ordered Zr0.5Ti0.5W2Mo3 [C2/m]; r2SCAN+SOC; cell volume per atom: 16.1 Å³ per atom
θ-tantalum nitride [P-6m2]; DFT-r2SCAN; cell volume per atom: 10.8 Å³ per atom [measured: volume = 10.78 Å³/atom (diffraction)]
SnF3 [C2/m]; HSE06+D3; cell volume per atom: 12.9 Å³ per atom
Hf2Ti3VIn2C2 [Fmmm]; DFT-PBEsol; cell volume per atom: 15.5 Å³ per atom
CrB-type ScSi [Cmcm], -3% uniaxial strain along [010]; DFT (LDA); cell volume per atom: 16.8 Å³ per atom
CoGeSi [F-43m]; r2SCAN+rVV10; cell volume per atom: 13.4 Å³ per atom
AlW2C [P63/mmc], -2.25% biaxial strain parallel to (10-10); AM05; cell volume per atom: 12.7 Å³ per atom
Bi2Te3 [R-3c]; DFT-r2SCAN; cell volume per atom: 38.4 Å³ per atom [measured: Bi2Te3 (R-3m): volume = 33.87 Å³/atom (diffraction)]
ordered Hf0.5Zr1.5N [Amm2]; SevenNet-l3i5 (machine-learned potential); cell volume per atom: 16.2 Å³ per atom
LaAs2O4I [P4/mmm]; SevenNet-0 (machine-learned potential); cell volume per atom: 18.1 Å³ per atom
Cs4Cu4Te3Se [Cm]; PET-OMAD-S (machine-learned potential); cell volume per atom: 39.1 Å³ per atom
AlAuAg3 [Cm]; HISS; cell volume per atom: 17.1 Å³ per atom